Computed values

HSE06 hybrid DFT predicts that CuZn2WAs4 in I-42m has a theoretical energy gap of 0.00 eV.
r2SCAN-L predicts that HfNi4 in I4/m has a theoretical energy gap of 0.00 eV.
DD-RSH-CAM predicts that orthorhombic Ge2ZrTiO8 in Imm2 has a theoretical energy gap of 4.56 eV.
AM05+SOC predicts that cubic NbRu2Al in Fm-3m has a theoretical energy gap of 0.00 eV.
CAM-B3LYP gives NaAlNH in P63mc a theoretical energy gap of 7.78 eV.
WC gives CaInVF6 in P312 (-0.75% uniaxial strain along [0001]) (remark: doubtful: the run may have ended in a false, metastable or unconverged electronic or spin state) a theoretical energy gap of 0.00 eV.
HSE06 hybrid DFT predicts that ZnAl2SeTe3 in P1 has a theoretical energy gap of 2.45 eV.
GW (G0W0 from PBEsol) gives trigonal GaAl2As3 in P3m1 ((11-20)-plane biaxial strain: +0.8%) a theoretical energy gap of 1.74 eV.
optPBE-vdW predicts that orthorhombic LaYGa2 in Amm2 has a theoretical energy gap of 0.00 eV.
HISS predicts that orthorhombic PdPtAu2Cu2In2 in C222 has a theoretical energy gap of 0.00 eV.
rVV10 gives TiPt2Se5Te in Cm a theoretical energy gap of 0.00 eV.
M06-SX predicts that rhombohedral AgRhS2 in R-3m has a theoretical energy gap of 1.99 eV.
HSE06 hybrid DFT gives rhombohedral ThNF in R-3m a theoretical energy gap of 3.27 eV. Experiment gives ThNF (R-3m) a band gap of 3.0 eV (approximate experimental value).
HSE06 hybrid DFT gives orthorhombic NaIn2Br3 in Immm a theoretical energy gap of 2.16 eV.
DSH gives monoclinic RbBiO2 in C2/c a theoretical energy gap of 4.26 eV.
HSE06+D3(BJ) gives trigonal Ti3S2Se4 in P3m1 ((0001)-plane biaxial strain: -1%) a theoretical energy gap of 0.00 eV.
HSE06 hybrid DFT predicts that orthorhombic CoNiFe in Imm2 has a theoretical energy gap of 0.00 eV.
HSE06+D3(BJ) predicts that N in C2/c (remark: doubtful: it relaxed to a cell whose proportions differ from the given one's by over 8%) has a theoretical energy gap of 9.54 eV. As measured, N2 (Pa-3) has an optical gap of 8.5 eV (film, 6 K, VUV absorption).
HISS+SOC predicts that hexagonal SrCuSi in P-6m2 has a theoretical energy gap of 0.00 eV.
HSE06 hybrid DFT predicts that HfZrTa4 in F-43m has a theoretical energy gap of 0.00 eV.
DD-r2SCANH+SOC predicts that rhombohedral Ga4SiGe3O14 in R-3m (using the In4SiGe3O14 cell parameters) has a theoretical energy gap of 2.54 eV.
HSE06 hybrid DFT gives tetragonal Rb2SeBr4 in I4/mmm a theoretical energy gap of 2.98 eV.
r2SCAN+SOC predicts that tetragonal Zr4Ti3NbGe4 in I-42m has a theoretical energy gap of 0.00 eV.
HSE06 hybrid DFT gives trigonal GaB2As2Sb in P3m1 a theoretical energy gap of 1.00 eV.
HSE06 hybrid DFT predicts that monoclinic Ba2SrCaO4 in P2/m (sheared by +3.6% between the [100] and [010] axes) has a theoretical energy gap of 3.59 eV.
evGW0@r2SCAN gives triclinic MgBi4O8 in P-1 ((001)-plane biaxial strain: +1%) a theoretical energy gap of 2.25 eV.
r2SCAN meta-GGA gives rhombohedral CsYSeTe in R3m a theoretical energy gap of 1.89 eV.
HSE06 hybrid DFT gives orthorhombic CsPbBr3 in Cmcm ((010)-plane biaxial strain: +3.6%) a theoretical energy gap of 3.34 eV.
rSCAN gives tetragonal SrMgZn3 in I-4m2 a theoretical energy gap of 0.00 eV.
HSE06 hybrid DFT gives tetragonal CoAlGe in P4/nmm ((110)-plane biaxial strain: -1%) a theoretical energy gap of 0.00 eV.
HSE06 hybrid DFT gives tetragonal CuAu2Zn3 in P4/mmm a theoretical energy gap of 0.00 eV.
HSEsol predicts that Pt5Sn in P-62m has a theoretical energy gap of 0.00 eV.